DFT results

Co-Au-Ag-In compound CoAuAgIn₂ in #156
functional: DFT (r2SCAN)
mean density of states in a window of roughly ±0.2 eV centred on EF: 0.431 states/eV per atom
spin polarization ratio near the Fermi energy: -22.92 %
largest on-site spin moment: 1.698 μ_B

Be4TeO3 in P-43m
functional: DFT-PBEsol
enthalpy of formation: -1.47 eV per atom

Mg-Zr-Co compound MgZrCo in #63, at 3 GPa
functional: DFT (r2SCAN)
volume: 17.7 Å^3/atom

CdAlInGeSbAs₃ in #1
functional: DFT-PBEsol
isotropic aggregate VS: 2.307 km s⁻¹
ΘD (elastic): 256.9 K

SrOBr in C2/m, on the lattice of CaOBr
functional: HSE06+D3
average nearest-neighbour interatomic distance: 2.296 Å
average distance from the Sr site to its 4 nearest neighbors: 2.520 Å

Sr₂Mg₂PdPtSi₄ in #21
functional: DFT (r2SCAN)
volume: 19.6 Å^3/atom

W-Ru-Pt-Ni compound W₂Ru₃PtNi₂ in #69
functional: r2SCAN-L
remark: doubtful: it includes the strain energy of another functional's geometry
WRu₂Ni–WPt₂Ni mixing energy (P4/mmm endmembers as reference): -22.77 meV per atom

AgIrS₂ (silver iridium sulfide) in #166
functional: DFT-PBEsol
calculated smallest direct gap: 0.290 eV

Cu₄Ni₂Sn₃Sb₃ (copper nickel tin antimonide) in #155, +3% biaxial strain in the (11-20) plane, other dimensions held
functional: PET-OMat-S (machine-learned potential)
min. optical phonon freq. at Γ (imag. as negative): 62.00 cm-1

delafossite PdCoO₂
functional: DFT-PBEsol
mean density of states in a window of roughly ±0.2 eV centred on EF: 0.163 states/eV per atom
average vF: 5.265 10⁵ m/s
polarization-averaged intraband plasma energy: 3.570 eV
free-carrier plasma energy in the ab plane: 4.366 eV
direction-averaged resistivity scaling figure of merit (ρ0λ): 22.59 10⁻¹⁶ Ω m²
ρλ figure of merit for basal-plane transport: 15.12 10⁻¹⁶ Ω m²
experiment: plasma energy = 0.285 eV (single crystal, along c, 295 K, polarized reflectance), plasma energy = 4.13 eV (in the basal plane, at 295 K, from the optical conductivity, on a single crystal)

Ru₄As₆BiP in #8
functional: PET-OMAD-S (machine-learned potential)
volume: 17.1 Å^3/atom

Sr₄GeTeI₂ in #10, -1.5% uniaxial strain along [100]
functional: PBEsol+D3(BJ)
volume: 34.7 Å^3/atom

HgTe (mercury telluride) in #216, -2.4% biaxial strain in the (001) plane
functional: CAM-B3LYP
volume: 34.6 Å^3/atom
experiment: unstrained HgTe (F-43m): volume = 33.50 Å³/atom (diffraction)

Li-Au-Cu compound Li₂AuCu₃ in #123
functional: MACE-MPA-0 (machine-learned potential)
volume: 13.8 Å^3/atom

Zr-Ru-Pd-Al compound Zr₃RuPd₂Al₃ in #189
functional: DFT (r2SCAN)
enthalpy of formation: -0.75 eV per atom

RaS2 in C2/c, +0.8% biaxial strain in the (001) plane
functional: HISS
remark: without LO-TO splitting
ω_max(Γ): 517 cm-1

AgAlO2 in P63/mmc, +2% uniaxial strain along [0001]
functional: DFT (r2SCAN)
min. optical phonon freq. at Γ (imag. as negative): 56.55 cm-1
average electronic part of the relative permittivity: 5.405
static refractive index n(0) averaged over directions: 2.325
double refraction (ne − no): -0.029

BiSBr in #11, -1.6% biaxial strain in the (100) plane
functional: HSE06+D3
calculated E_gap: 2.18 eV
experiment: unstrained BiSBr (SbSI type, Pnma): band gap = 1.88 eV

Be₄Se₃O in #38
functional: DFT-PBEsol
remark: without LO-TO splitting
ω_max(Γ): 650 cm-1

Ba₂CaO₃ (barium calcium oxide) in #71, on the lattice of Ba2SrO3
functional: hybrid DFT (HSE06)
calculated smallest direct gap: 3.604 eV

Cd₂Hg₂ZnSe₅ (cadmium mercury zinc selenide) in #44
functional: DFT (r2SCAN)
min. optical phonon freq. at Γ (imag. as negative): 14.57 cm-1
lattice thermal conductivity at room temperature, averaged over x, y and z: 0.803 W/(m K)
mean κ_lat of the monoisotopic crystal at room temperature: 0.809 W/(m K)

Zr₃Ti₃Ge₂Sb in #189
functional: DFT-PBEsol
min. optical phonon freq. at Γ (imag. as negative): 107.3 cm-1

Ir-Rh-Pt compound IrRhPt₁₀ in #139
functional: DFT-PBEsol
volume: 14.8 Å^3/atom

MnIn2S2Se2 in P1, on the lattice of MnGa2S2Se2
functional: SevenNet-l3i5 (machine-learned potential)
min. optical phonon freq. at Γ (imag. as negative): 59.54 cm-1